DFT results

Within rVV10, Cu2VTe4 [P-42m] is found to have an atomic volume of 28.4 Å^3/atom.
Br2ClGa [No. 1] (on the lattice of InClBr2) was studied in DD-RSH-CAM+SOC, where its calculated direct gap Eg,dir equals 4.770 eV.
CaCl6Li2Mg [No. 146] was studied in DFT (PBEsol), where its electron band mass equals 0.42 m_0.
Within hybrid DFT (HSE06), AgCuRb2Se4Zn2 [No. 12] is found to have a calculated band-gap energy of 2.65 eV.
NbIr [P4/mmm] (+0.8% biaxial strain in the (110) plane) was studied in DFT (PBEsol) (remark: without LO-TO splitting), where its highest phonon wavenumber at q = 0 (without LO–TO splitting) equals 204 cm^-1.
Within BEEF-vdW, S5Sn4Te3 [No. 156] (remark: doubtful: it relaxed to a cell whose proportions differ from the given one's by over 8%) is found to have a formation energy per atom of -0.25 eV per atom.
VMo3Cu4Al4 [I4mm] (at 16 GPa) was studied in MACE-MPA-0 (machine-learned potential) (remark: without LO-TO splitting), where its highest phonon wavenumber at q = 0 (without LO–TO splitting) equals 363 cm^-1.
Al3PSb2 [No. 25] was studied in DFT (PBEsol), where its atomic volume equals 25.9 Å^3/atom.
GaNbO6Sr2 [No. 87] was studied in MACE-MPA-0+D3(BJ) (machine-learned potential), where its atomic volume equals 12.5 Å^3/atom.
Within hybrid DFT (HSE06), Nb5V [No. 65] is found to have an atomic volume of 17.1 Å^3/atom.
Within DD-r2SCANH, Cs2TlInCl4 [P2/m] is found to have a calculated direct gap Eg,dir of 5.280 eV.
roquesite (copper indium sulfide) (-2% biaxial strain in the (100) plane) was studied in DFT (r2SCAN), where its atomic volume equals 20.9 Å^3/atom. When unstrained CuInS2 (I-42d) is measured, the volume is 21.20 Å³/atom (diffraction).
BaN4Sn2Sr [No. 82] (+0.5% uniaxial strain along [110]) was studied in DSH+SOC, where its calculated band-gap energy equals 2.67 eV.
Within hybrid DFT (HSE06), Li4OBr2 [I4/mmm] (+1.5% uniaxial strain along [110]) (remark: without LO-TO splitting) is found to have a highest phonon wavenumber at q = 0 (without LO–TO splitting) of 539 cm^-1.
MoSTe [No. 160] (+2% biaxial strain in the (0001) plane) was studied in PET-OMAD-S+D3(BJ) (machine-learned potential), where its energy difference ΔE with respect to the unstrained lattice equals 12.07 meV per atom and its mean biaxial stress (tension positive) equals 4.907 GPa.
FrLuTe2 [P63/mmc] was studied in hybrid DFT (HSE06), where its lowest zone-centre optic mode frequency (negative when imaginary) equals 22.71 cm^-1.
IrRbSe2 [No. 164] was studied in hybrid DFT (HSE06), where its calculated direct gap Eg,dir equals 2.214 eV.
Within r2SCAN+D3(BJ), AlBr2Cl4Lu [No. 1] is found to have a formation energy per atom of -2.09 eV per atom.
Within hybrid DFT (HSE06), TaSi3Ge4 [R3m] is found to have an atomic volume of 22.2 Å^3/atom.
Ag2GeTe3 [No. 44] was studied in DFT-LDA, where its electronic DOS in a window of about ±0.2 eV centered on the Fermi energy equals 0.217 states/eV per atom.
Within DFT (PBEsol), Ag2HgGeSSe3 [Cm] (+1% biaxial strain in the (001) plane) is found to have an atomic volume of 25.0 Å^3/atom.
Within DFT (PBEsol), LiBaSH [P4/nmm] (remark: without LO-TO splitting) is found to have a highest phonon wavenumber at q = 0 (without LO–TO splitting) of 693 cm^-1.
Within HISS, CoCrPd2 [No. 123] (remark: doubtful: it relaxed to a cell whose proportions differ from the given one's by over 8%) is found to have a B0 of 128 GPa.
Within hybrid DFT (HSE06), orthorhombic cadmium titanate [No. 62] is found to have a calculated band-gap energy of 3.75 eV. In the lab, it shows a band gap of 2.8 eV (powder, diffuse reflectance).